Computed values

GGA-PBEsol run on YPt3B in P4mm finished: volume = 15.5 Å³ per atom
GGA-PBEsol run on orthorhombic ZnBiInS₄ in Imma finished: volume = 22.8 Å³ per atom
WC run on monoclinic CdSnO₃ (cadmium metastannate) in P2₁/m, uniaxial strain ε = -1.5% along [010] finished: volume = 15.3 Å³ per atom
GGA-PBEsol run on hexagonal ZrAuIn in P6₃mc finished: volume = 20.4 Å³ per atom
EAM (force field) run on orthorhombic FePt₂Ni in Cmmm finished: volume = 12.7 Å³ per atom
rVV10 run on trigonal ordered W₀.₂₅Mo₀.₇₅S₀.₂₅Se₁.₇₅ in P3m1 finished: volume = 21.0 Å³ per atom
r²SCAN run on hexagonal ZnS (zinc monosulfide) in P6₃mc, (0001) in-plane biaxial strain of +3% finished: volume = 20.4 Å³ per atom [measured: unstrained ZnS (16-layer polytype, P63mc): volume 19.78 Å³/atom (diffraction)]
DFT-LDA run on tetragonal In₂GaAsSb₂ in I-4m2 finished: volume = 29.7 Å³ per atom
GGA-PBEsol run on LaPd2SbAs in Cmcm finished: volume = 20.7 Å³ per atom
HSE run on Pt3Si in Pm-3m finished: volume = 14.5 Å³ per atom
SOGGA run on rock-salt scandium monosulphide in Fm-3m, uniaxial strain ε = -1.5% along [001] finished: volume = 16.7 Å³ per atom [measured: unstrained ScS (Fm-3m): volume 17.23 Å³/atom (diffraction)]
EAM (force field) run on tetragonal PtAu₃ in P4/mmm finished: volume = 16.5 Å³ per atom
OFR2 run on orthorhombic VNb in Cmmm finished: volume = 15.5 Å³ per atom
GGA-PBEsol run on rhombohedral Ge₆SiC in R3m, uniaxial strain ε = +0.5% along [0001] finished: volume = 19.7 Å³ per atom
OFR2 run on hexagonal TaRhPt in P6₃/mmc finished: volume = 15.4 Å³ per atom
r²SCAN run on trigonal CV₂ in P-3m1 finished: volume = 10.8 Å³ per atom [measured: CV2 (Pbcn): volume 10.99 Å³/atom (diffraction)]
r²SCAN run on trigonal In₅GaP₅As in P3m1, (11-20) in-plane biaxial strain of +2% finished: volume = 26.0 Å³ per atom
DFT-LDA run on tetragonal Nb₅W₃ in P4/mmm finished: volume = 16.6 Å³ per atom
r2SCAN+D3(BJ) run on WMoS2Se2 in P-6m2 finished: volume = 19.2 Å³ per atom
r²SCAN run on TaZn2Sb in I-4m2 finished: volume = 16.9 Å³ per atom
r²SCAN run on hexagonal BaFBr in P-6m2 finished: volume = 26.8 Å³ per atom [measured: BaFBr (P4/nmm): volume 25.20 Å³/atom (diffraction)]
BEEF-vdW run on Cd3Zn2S4Se in R3m finished: volume = 24.8 Å³ per atom
r2SCAN-L run on tetragonal K₃O₄F in I4/mmm finished: volume = 17.2 Å³ per atom
optB86b-vdW run on BaMgAu2Zn in I-4m2 finished: volume = 23.7 Å³ per atom
WC run on Cs3AgTe in P63/m finished: volume = 44.5 Å³ per atom
MACE-MPA-0 (machine-learned potential) run on Y2TeSeF2 in C2/m, -0.5% biaxial strain in the (010) plane finished: volume = 23.5 Å³ per atom
r2SCAN+D4 run on trigonal InSiS₃ in P-31m finished: volume = 22.0 Å³ per atom
optB86b-vdW run on In2Si2O7 in C2/m, +2% uniaxial strain along [001] finished: volume = 12.3 Å³ per atom [measured: unstrained In2Si2O7 (C2/m): volume 11.89 Å³/atom (300 K, diffraction)]
HSE run on tetragonal CsSrH₂F in P4/mmm, at a pressure of 1.5 GPa finished: volume = 21.5 Å³ per atom
GGA-PBEsol run on hexagonal La₃CuGeSe₇ in P6₃ finished: volume = 24.8 Å³ per atom [measured: volume 25.46 Å³/atom (diffraction)]
GGA-PBEsol run on monoclinic Rb₃BAs₂ in C2/c, at a pressure of 3 GPa finished: volume = 29.4 Å³ per atom [measured: Rb3BAs2 (C2/c) at ambient pressure: volume 34.62 Å³/atom (diffraction)]
r²SCAN run on triclinic Mg₃Hf₄Zr₂ in P-1, at a pressure of 2 GPa finished: volume = 22.3 Å³ per atom